First-principles data

PBEsol predicts that Cd2TiSe2S2 (Fmm2) has a V/N of 26 Å³/atom.
r2SCAN+SOC gives Zr3NbC4 (Cmmm) a V/N of 13 Å³/atom.
MS0 predicts that Y3PdNiCuAl3 (P-6) has a V/N of 19 Å³/atom.
MS1 predicts that La2PdCu (Amm2) has a V/N of 25 Å³/atom.
CHGNet 0.3.0 (machine-learned potential) predicts that ordered CdSe0.5Te0.5 (P-4m2) (-1.5% strain applied along the [001] axis) has a V/N of 33 Å³/atom.
HSE06 predicts that BaPbBiTaO6 (Cm) (remark: doubtful: this method may have relaxed the cell to another structure than the given one) has a V/N of 16 Å³/atom.
LDA predicts that BeGePAs (Cc) has a V/N of 18 Å³/atom.
AM05 predicts that YAuZn2Ge (I4mm) has a V/N of 18 Å³/atom.
HSE06 gives cubic HgTe (F-43m) ((001) biaxial strain, ε = -3%) a V/N of 35 Å³/atom. Measurements on unstrained HgTe (F-43m) find a volume of 34.01 Å³/atom (diffraction).
r2SCAN+SOC predicts that WPt2Cu (P4/mmm) (+0.75% biaxial strain in the (100) plane) has a V/N of 14 Å³/atom.
HSE06 gives TaWCu2 (Pm) a V/N of 14 Å³/atom.
PBEsol predicts that Ag2ZnSiSeS3 (P1) has a V/N of 21 Å³/atom.
HSE06 gives TaAu (P4/nmm) (+1.2% strain applied along the [100] axis) a V/N of 18 Å³/atom.
r2SCAN+D4 predicts that MgHgZnSe3 (P3m1) (-3% biaxial strain in the (11-20) plane) has a V/N of 25 Å³/atom.
revTPSS gives Ta3Pd (Cmmm) a V/N of 17 Å³/atom.
PET-OMAD-S (machine-learned potential) gives Cs2Na2Mg4SbAs3 (I4mm) (-2.4% biaxial strain in the (001) plane) a V/N of 29 Å³/atom.
r2SCAN+SOC predicts that TaVGe2Si2 (Amm2) has a V/N of 14 Å³/atom.
PBEsol gives Sc5AgSe8 (F-43m) a V/N of 25 Å³/atom.
r2SCAN+rVV10 gives ε-In2S3 a V/N of 22 Å³/atom. When it is measured, the volume is 21.83 Å³/atom (diffraction).
r2SCAN+SOC gives LaNbGe (P4/nmm) a V/N of 24 Å³/atom.
HSE06 predicts that Mg2CoSn (P63/mmc) (+2% uniaxial strain along [11-20]) has a V/N of 18 Å³/atom.
r2SCAN predicts that Mg4Cu4As3P (I4mm) has a V/N of 16 Å³/atom.
r2SCAN predicts that InAl4P3As2 (R3m) (pressurized to 1.5 GPa) has a V/N of 22 Å³/atom.
PBEsol gives MgGeN2 (P3m1) (-3% strain applied along the [0001] axis) a V/N of 12 Å³/atom.
r2SCAN gives Cd2Ni3Si (R-3m) a V/N of 14 Å³/atom.
PBEsol predicts that CdIr3 (Imm2) has a V/N of 15 Å³/atom.
HSE06 predicts that SnGe2 (P-3m1) has a V/N of 27 Å³/atom.
r2SCAN+SOC gives HfZr3W4N4 (I4mm) a V/N of 13 Å³/atom.
HSE06 predicts that LiCd2GaS4 (I-42m) ((001) biaxial strain, ε = +1.5%) has a V/N of 23 Å³/atom.
r2SCAN gives In2GaAl2Sb5 (Imm2) a V/N of 31 Å³/atom.
PBEsol gives WC-type TaC a V/N of 11 Å³/atom. When TaC (Fm-3m) is measured, the volume is 11.04 Å³/atom (diffraction).
PBEsol predicts that KCaBiI6 (P312) ((0001) biaxial strain, ε = +0.8%) has a V/N of 45 Å³/atom.